Simulation summary

crystal	space group	system	functional	volume [Å3/atom]	expt.
orthorhombic Al3Co3VNb2Li3	Imm2	-	r²SCAN	13	-
epsilon1-copper germanide	Pmmn	(010)-plane biaxial strain: +1%	r²SCAN	12	-
hexagonal CdBaSe2	P63/mmc	-	MACE-MPA-0 (machine-learned potential)	30	-
CSi5	Imm2	-	PET-OMAD-S (machine-learned potential)	16	-
MgSc2B6	P6/mmm	-	LDA	9	-
Bi2Se2IBr	Pm	-	HSE06+D3(BJ)	32	-
tetragonal CuIrLi4	I422	-	BEEF-vdW	16	-
orthorhombic AlAu4Ti	Cmmm	-	EAM (force field)	18	-
tetragonal SnMg3Se4	I-42m	-	r²SCAN	29	-
orthorhombic In3NbHf2Ti6	Cmmm	-	MACE-MPA-0 (machine-learned potential)	19	-
orthorhombic Pd2Au5Ni	C222	-	PBEsol	16	-
monoclinic PbGeSi4	Cm	-	HSE06	23	-
rhombohedral Ga3RuCa2	R-3m	-	PBEsol	18	-
rhombohedral SnPb3Se3Te	R3m	(0001)-plane biaxial strain: -3%	LDA	27	-
rhombohedral GaInSSe	R3m	-	PET-OMat-S+D3(BJ) (machine-learned potential)	25	-
trigonal YSc5N6	P-3m1	-	PBEsol	12	-
cubic Pd3CoSi8	Pm-3m	-	r²SCAN	15	-
half-Heusler SnPtSc	-	-	r²SCAN	22	SnPtSc (P-62c): volume 19.13 Å³/atom (diffraction)
tetragonal In2CdTi2Zr	I4/mmm	-	r²SCAN	20	-
tetragonal LuSb2O4Cl	P4/mmm	(100)-plane biaxial strain: +1.6%	PBEsol	15	-
tetragonal Ni6HfSb	P4/mmm	-	LDA	12	-
orthorhombic GaTi3C	Cmcm	-0.8% axial strain in the [001] direction	r²SCAN	14	-
Hf2GaC	R-3m	-	HSE06	16	-
cubic Mg3PCl3	Pm-3m	-	BEEF-vdW	21	-
infinite-layer SrCuO2	P4/mmm	-	optPBE-vdW	14	-
cubic CoFe2Ge	F-43m	-	r²SCAN	12	-
monoclinic silicon (Si)	C2/m	(001)-plane biaxial strain: +1.5%	PBEsol	21	unstrained Si (Fd-3m): volume 20.02 Å³/atom (300 K, diffraction)
orthorhombic Zn3Te2O	Cmc21	-	PBEsol	21	-
NaCl-type cadmium sulphide	-	(001)-plane biaxial strain: -1%	SCAN+rVV10	20	unstrained CdS (F-43m): volume 24.81 Å³/atom (diffraction)
BaSrAsI	R3m	-	LDA	36	-
tetragonal Al2BAs3	I-4m2	under an applied pressure of 2 GPa	PBEsol	19	-
rocksalt aluminum nitride	-	+0.8% axial strain in the [111] direction	PBEsol	8	unstrained AlN (P63mc): volume 10.43 Å³/atom (diffraction)